Calculated properties

hexagonal Mn5Si3 [P63/mcm] by AM05 -> volume per atom 11 Å³ per atom; vs experiment: volume 12.38 Å³/atom (diffraction)
rock-salt LaSe by B3LYP -> volume per atom 29 Å³ per atom; vs experiment: volume 27.65 Å³/atom (diffraction)